Ag2CsBr3 (space group Cmcm, #63); r²SCAN+rVV10; volume 32.7 Å³ per atom
ZnRh4Ti5 (space group P4/mmm, #123); DFT-r2SCAN; volume 14.8 Å³ per atom
LaScMgGe2 (space group I-4m2); DFT-r2SCAN; volume 22.9 Å³ per atom
CuZrSc4 (space group P4/mmm, #123); DFT-r2SCAN; volume 22.1 Å³ per atom
Mn2Mg11O13 (space group Immm, #71); r²SCAN+U; volume 9.6 Å³ per atom
Sr6PS2Br3 (space group C2/m, #12); r²SCAN+rVV10; volume 29.1 Å³ per atom
Ga8In2Zn (space group P4/mmm, #123); DFT-r2SCAN; volume 19.9 Å³ per atom
PtVZr2 (space group P4/mmm, #123); DFT-r2SCAN; volume 18.6 Å³ per atom
Tl3Cr2Cl9 (space group P63/mmc); r²SCAN+U+rVV10; volume 24.9 Å³ per atom
VSn2Br6 (space group P21/c, #14); r²SCAN+U+rVV10; volume 29.9 Å³ per atom
RhN3H9Cl3 (space group P21/m, #11); r²SCAN+rVV10; volume 10.7 Å³ per atom [measured: volume = 11.19 Å³/atom (300 K, diffraction)]
Al2Zn4Sr3 (space group C2/m, #12); DFT-r2SCAN; volume 25.0 Å³ per atom
Y3CuZn2 (space group Cmmm); DFT-r2SCAN; volume 22.0 Å³ per atom
Ga4NiDy (space group Cmcm, #63); DFT-r2SCAN; volume 16.7 Å³ per atom
Sr5AgGa2 (space group I4/mcm); DFT-r2SCAN; volume 35.7 Å³ per atom
TaPr2KO6 (space group C2/m, #12); DFT-r2SCAN; volume 15.5 Å³ per atom
CdLi2GeCl6 (space group R3, #146); DFT-r2SCAN; volume 22.1 Å³ per atom
Sr2CuO2(CO3) (space group I4/m); DFT-r2SCAN; volume 12.7 Å³ per atom
OsYB2 (space group Pnma, #62); DFT-r2SCAN; volume 12.4 Å³ per atom
PbK3Cs3I8 (space group R-3m, #166); r²SCAN+rVV10; volume 51.3 Å³ per atom
AgHoRaS3 (space group C2/m, #12); r²SCAN+rVV10; volume 25.0 Å³ per atom
Zn2CaSr (space group P4/mmm, #123); DFT-r2SCAN; volume 26.9 Å³ per atom
Pt6RhW (space group I4/mmm, #139); DFT-r2SCAN; volume 15.1 Å³ per atom
BaCoRuP2 (space group I-4m2); DFT-r2SCAN; volume 18.8 Å³ per atom
InAu2Sr2 (space group C2/c, #15); DFT-r2SCAN; volume 27.6 Å³ per atom
Cs3TlAu6S5 (space group P31m); r²SCAN+rVV10; volume 31.3 Å³ per atom
Zr5Ge3 (space group I4/mcm, #140); DFT-r2SCAN; volume 19.8 Å³ per atom
TlGd2 (space group P63/mmc, #194); DFT-r2SCAN; volume 29.1 Å³ per atom [measured: volume = 28.34 Å³/atom (diffraction)]
La5SrP6 (space group C2/m, #12); r²SCAN+rVV10; volume 27.9 Å³ per atom
LuPd5As (space group P4/mmm); DFT-r2SCAN; volume 16.6 Å³ per atom
TlSbS2O8 (space group P-3, #147); DFT-r2SCAN; volume 15.7 Å³ per atom
Ni2UO2(PO4)2 (space group C2/m); r²SCAN+U; volume 12.5 Å³ per atom